DFT results

Task: estimate the SevenNet-l3i5 (machine-learned potential) result for θ-Al2O3 in C2/m.
Answer: volume 9.6 Å³/atom
In the lab, it shows a volume of 9.37 Å³/atom (diffraction).

Task: estimate the DFT (PBE) result for half-Heusler MgCuSb.
Answer: energy of formation -0.28 eV/atom

Task: estimate the LAK result for α-BFO.
Answer: net moment 0.00 μB/atom
Experimentally, BiFeO3 (perovskite) has a saturation moment per atom of 0.01 μB (in a saturating field, 5 K, weak ferromagnetism of canted antiferromagnet, epitaxial film, SQUID magnetometry).

Q: What does DFT (PBE) give for MgCdZnS3 in P3m1, trigonal?
A: The hole mass (harmonic mean over directions) is 0.519 m_e.

Task: estimate the PBE+D3(BJ) result for WMoS3Te in P3m1.
Answer: lattice constant a 3.232 Å, lattice constant c 12.45 Å, density 7.427 g/cm³, mean distance to the nearest neighbour 2.462 Å, shortest distance from Te to its first shell of neighbours 2.705 Å and longest distance from Te to its first shell of neighbours 2.705 Å

Task: estimate the DFT (r2SCAN) result for Ag2CuSn3 in P63/mmc.
Answer: density of states within about 0.4 eV of the Fermi level 0.324 states/eV per atom

Q: What does DFT (r2SCAN) give for InGa2P2As in P3m1 (at 6 GPa)?
A: The lowest optical phonon at the zone centre (negative if imaginary) is 44.00 cm⁻¹.

Q: What does PET-MAD-S 1.6 (machine-learned potential) give for BiScAlN3 in P3m1, trigonal?
A: The volume is 12.0 Å³/atom.